GaAl3O6 in #8 / GGA-PBE / calculated largest gap near E_F 3.936 eV / calculated HOMO-LUMO gap 3.936 eV [measured: GaAl3O6 (alloy, R-3c): band gap 7.88 eV (film, XPS energy-loss onset)]
Cd2MgZnS3Te in #6, Cd_Zn^{×} defect, 32-site supercell / PBE0@PBE / calculated largest gap near E_F 2.593 eV / calculated HOMO-LUMO gap 2.593 eV
BC2N in #25 / r²SCAN / calculated largest gap near E_F 1.992 eV / calculated HOMO-LUMO gap 1.992 eV [measured: BC2N (phase not stated): band gap 2.0 eV]
CdZnSe2 in R3m, under +2% of biaxial strain in the (0001) plane ({111} on the underlying cubic axes) / GGA-PBEsol / calculated largest gap near E_F 0.635 eV / calculated HOMO-LUMO gap 0.635 eV [measured: unstrained CdZnSe2 (alloy, F-43m): band gap 2.1 eV (experimental value quoted from Adachi's 2009 compilation)]